DFT results

Within SevenNet-0 (machine-learned potential), LaBiGa2O6 (space group P4/mmm, No. 123) is found to have a V/N of 12.0 Å³/atom. beta-tridymite SiO2 (space group P63/mmc) (-0.8% biaxial strain in the (10-10) plane) was studied in GLLB-SC, where its m_e* equals 0.62 m0. In the lab, SiO2 (amorphous) shows an electron mass of 0.5 m_e (film, tunnelling effective mass, thermally grown thin oxide, Fowler-Nordheim tunnelling). Within DFT-PBE, Co3Sn2 (space group R-3m, No. 166) (ε_biax = +4.5% in the (0001) plane, all other strains zero) is found to have an average DOS within approximately ±0.2 eV of the Fermi level of 1.201 states/eV per atom, a spin polarization near E_F of -40.26 % and a largest single-site spin moment (m_max) of 0.663 Bohr magnetons. Within DFT-PBEsol, gamma-cuprous bromide (space group F-43m, No. 216) is found to have a V/N of 21.8 Å³/atom. Measurements on it find a volume of 23.09 Å³/atom (diffraction).